DFT results

r2SCAN+rVV10 run on cubic perovskite strontium ferrate(IV) (space group #221) finished: mean density of states in a window of roughly ±0.4 eV centred on EF = 0.165 states/eV per atom, spin polarization near the Fermi level = 7.36 %, max. atomic spin moment ms = 3.273 Bohr magnetons; vs observed: ordered moment = 2.96 μB (for Fe, at 2 K, by neutron diffraction, on a single crystal)
PET-OMat-S (machine-learned potential) run on monoclinic niobium diphosphide (space group #12), under biaxial strain of +0.5% in the (001) plane finished: cell volume per atom = 16.4 Å³/atom
rMS-RPBEl run on trigonal RuCo₃Ni₂ (space group #156) finished: formation energy per atom = 0.09 eV/atom
DFT-PBEsol run on trigonal ordered Sn₀.₁₂₅Si₀.₈₇₅ (space group #156), under biaxial strain of +2.4% in the (0001) plane finished: cell volume per atom = 22.4 Å³/atom
DFT (r2SCAN) run on tetragonal HfFeGa₅ (space group #123), uniaxial strain ε = -3.6% along [100] (remark: without LO-TO splitting) finished: top zone-centre optical mode = 333 cm^-1
rVV10 run on Cu2Ga2S3Se (space group Cm) finished: cell volume per atom = 19.7 Å³/atom
r2SCAN0 run on In5GaAs3Sb3 (space group P3m1) finished: computed direct band gap = 0.590 eV
hybrid DFT (HSE06) run on CsAlSi (space group P-6m2), on the lattice of RbAlSi finished: computed E_gap = 0.45 eV